Task: estimate the PBE result for Co (Im-3m) (remark: doubtful).
Answer: ρ 8.780 g cm⁻³
As measured, Co (α, hcp, P63/mmc) has a density of 8.9 g/cm³ (293 K).

Task: estimate the PET-OMat-S (machine-learned potential) result for Hf3VWC5 (R3m).
Answer: formation enthalpy -0.66 eV/atom

Task: estimate the LDA result for CoNi2Cu (P2/m).
Answer: average DOS within approximately ±0.2 eV of the Fermi level 1.356 states/eV per atom, average Fermi velocity 2.300 10⁵ m/s, spin polarization around the Fermi energy -69.57 % and maximum local spin moment 1.574 μ_B

Q: What does PBE give for tetragonal CaMnSi (No. 129)?
A: The average DOS within approximately ±0.2 eV of the Fermi level is 0.728 states/eV per atom, the spin polarization around the Fermi energy is -14.14 % and the maximum local spin moment is 2.054 μ_B.
As measured, it has an ordered moment of 2.84 μB (powder, for Mn, neutron diffraction).

Q: What does PBE+D3(BJ) give for trigonal Zr₂Te₂SeS (No. 156)?
A: The formation enthalpy is -1.19 eV/atom.

Task: estimate the PBEsol result for LiNbO3 (C2/m) (+0.8% uniaxial strain along [100]).
Answer: largest Li–ligand distance in the first coordination shell 2.087 Å and mean ε_trans -0.132 %

Q: What does PBE0+D3(BJ)-ATM give for monoclinic In₃Ga₃Al₂N₈ (No. 8)?
A: The calculated minimum direct band gap is 2.527 eV.

Task: estimate the PBEsol result for tetragonal LuSi₂NbO₈ (No. 119).
Answer: direction-averaged hole mass m_h (harmonic mean) 2.332 mₑ, Voigt–Reuss–Hill shear modulus 103.1 GPa, E_VRH 267.4 GPa, elastic stiffness constant C11 410.1 GPa and elastic stiffness constant C12 67.10 GPa